Calculated properties

With r2SCAN, we obtain for LiGdCl$_4$ (space group No. 88) a mean atomic volume of 23.0 Å³/atom. Experimentally, LiGdCl4 (I41/a) has a volume of 22.91 Å³/atom (diffraction). Calculations on LiSc$_2$O$_3$ (space group No. 164) with PBEsol yield a mean atomic volume of 10.3 Å³/atom. With r2SCAN, we obtain for NiPdBe2 (space group Fm-3m) a mean atomic volume of 9.9 Å³/atom. With rev-vdW-DF2, we obtain for NF3 (space group P63mc) a mean atomic volume of 15.5 Å³/atom. Calculations on ScOCl (scandium oxychloride) (space group No. 166) with r2SCAN+rVV10 yield a mean atomic volume of 16.2 Å³/atom. Calculations on BaCa$_3$Ti$_4$O$_{12}$ (space group No. 6) with r2SCAN+rVV10 yield a mean atomic volume of 11.6 Å³/atom. Calculations on ZrTiO$_4$ (zirconium titanate) (space group No. 7) with r2SCAN yield a mean atomic volume of 11.0 Å³/atom. Calculations on YOs$_2$Si$_2$ (space group No. 139) with r2SCAN+rVV10 yield a mean atomic volume of 16.6 Å³/atom. Calculations on KBrF4 (space group I4/mcm) with r2SCAN yield a mean atomic volume of 17.5 Å³/atom. When it is measured, the volume is 17.61 Å³/atom (diffraction). With r2SCAN+rVV10, we obtain for Cs$_2$LiAlAs$_2$ (space group No. 72) a mean atomic volume of 28.4 Å³/atom. Calculations on MoO$_3$·H$_2$O (space group No. 63) with r2SCAN+rVV10 yield a mean atomic volume of 10.7 Å³/atom. Calculations on Cd$_3$(BO$_3$)As (space group No. 161) with r2SCAN yield a mean atomic volume of 15.4 Å³/atom. With r2SCAN, we obtain for ZnGeO3 (space group R3m) a mean atomic volume of 10.4 Å³/atom. Calculations on Cs$_2$ZnBr$_4$ (cesium tetrabromozincate) (space group No. 62) with r2SCAN+rVV10 yield a mean atomic volume of 36.9 Å³/atom. In experiments on it, the volume is 38.24 Å³/atom (diffraction). Calculations on Cd$_5$Zr$_2$S$_4$Cl$_{10}$ (space group No. 3) with r2SCAN+rVV10 yield a mean atomic volume of 26.2 Å³/atom. With r2SCAN, we obtain for Ba$_3$CaTi$_4$O$_{12}$ (space group No. 8) a mean atomic volume of 12.7 Å³/atom.